First-principles data

YSc3In2N6 (space group Amm2, No. 38), -1.2% biaxial strain in the (001) plane / rSCAN (remark: doubtful) / conduction-band effective mass: 0.40 m0
C7H4Cl2O (space group P21, No. 4), +1.5% biaxial strain in the (001) plane / HISS / conduction-band effective mass: 3.45 m0
MgAl2SnO6 (space group R3, No. 146) / HSE06 hybrid DFT / conduction-band effective mass: 0.39 m0
Cs2NaYbCl6 (space group Fm-3m) / GGA-PBEsol / conduction-band effective mass: 1.14 m0
InGa3Al4N8 (space group P3m1, No. 156), at 6 GPa / HSE06 hybrid DFT / conduction-band effective mass: 0.39 m0
CsLaZnF6 (space group P312, No. 149) / GGA-PBEsol / conduction-band effective mass: 0.61 m0
Ca2SeF2 (space group P-3m1, No. 164) / DFT-LDA / conduction-band effective mass: 0.57 m0
InNbO4 (space group P2/c), -1.6% uniaxial strain along [100] / r2SCAN meta-GGA (remark: doubtful) / conduction-band effective mass: 1.20 m0
CdClI (space group P21/m, No. 11), +2.4% uniaxial strain along [001] / r2SCAN+D3(BJ) / conduction-band effective mass: 0.32 m0
C12H8O4S4 (space group C2221), +2.4% biaxial strain in the (001) plane / BLYP+D3 / conduction-band effective mass: 2.07 m0
C4S6 (space group P21/c, No. 14), at 3 GPa / DFT-LDA / conduction-band effective mass: 0.89 m0
AlB2N3 (space group Cm, No. 8), at 3 GPa / DFT-LDA / conduction-band effective mass: 0.87 m0
BaSrTi2O6 (space group R3m, No. 160) / r2SCAN meta-GGA / conduction-band effective mass: 0.82 m0
CsNa2PO4 (space group I-42m, No. 121) / optB88-vdW / conduction-band effective mass: 0.44 m0
C22H12N2O2S (space group P-1, No. 2), at 2 GPa / r2SCAN+D3(BJ) (remark: doubtful) / conduction-band effective mass: 3.80 m0
Ba2Bi2O5 (space group P21/c, No. 14) / GGA-PBEsol / conduction-band effective mass: 0.60 m0
Sr4SeTe3 (space group Cmmm, No. 65), -2.4% uniaxial strain along [100] / r2SCAN meta-GGA (remark: doubtful) / conduction-band effective mass: 0.36 m0
In3GaAl3P7 (space group R3m, No. 160), +1% biaxial strain in the (0001) plane / GGA-PBEsol / conduction-band effective mass: 0.14 m0
Pb3Sn2CdTe6 (space group C2/m, No. 12) / r2SCAN meta-GGA (remark: doubtful: the gap is so narrow that the bands may be inverted) / conduction-band effective mass: 0.17 m0
Pb2Sn2HgS5 (space group Cm, No. 8), +0.5% biaxial strain in the (001) plane / HSE06 hybrid DFT / conduction-band effective mass: 0.33 m0
Mo2VReS8 (space group Imm2, No. 44), +2.4% biaxial strain in the (010) plane, other dimensions held / rev-vdW-DF2 (remark: doubtful: the gap is so narrow that the bands may be inverted) / conduction-band effective mass: 0.80 m0
Cd4OS3 (space group Pmn21, No. 31), +3% uniaxial strain along [100], other dimensions held / GGA-PBEsol / conduction-band effective mass: 0.09 m0
Bi2O2Se (space group I4/mmm), -2.4% uniaxial strain along [100] / HLE17 / conduction-band effective mass: 0.21 m0; vs experiment: unstrained Bi2O2Se (I4/mmm): electron mass 0.13 m_e (in the basal plane, Shubnikov-de Haas oscillations)
Na2SnS2Te (space group Imm2, No. 44) / MGGAC (remark: doubtful) / conduction-band effective mass: 0.36 m0
beta-berlinite (AlPO4) / WC / conduction-band effective mass: 0.55 m0
Ag6AsPS6 (space group R3) / r2SCAN+D3(BJ) / conduction-band effective mass: 0.47 m0
K2CdTiO4 (space group I-4, No. 82) / vdW-DF-C09 (remark: doubtful: the differences between the cells may be largely numerical noise or rounding) / conduction-band effective mass: 0.69 m0
Cs2PdHg2Cl8 (space group C2/m, No. 12) / SCAN / conduction-band effective mass: 2.34 m0
AuAlSe2 (space group I-42d, No. 122) / HSEsol / conduction-band effective mass: 0.10 m0
Mg2Pb5S5Se2 (space group Cm, No. 8) / DFT-LDA / conduction-band effective mass: 0.23 m0
C6H3Cl3 (space group C2/c, No. 15), at 1 GPa / HSE06+D3 / conduction-band effective mass: 3.35 m0
Rb2SrSn2S4 (space group C2/m, No. 12) / r2SCAN meta-GGA / conduction-band effective mass: 0.42 m0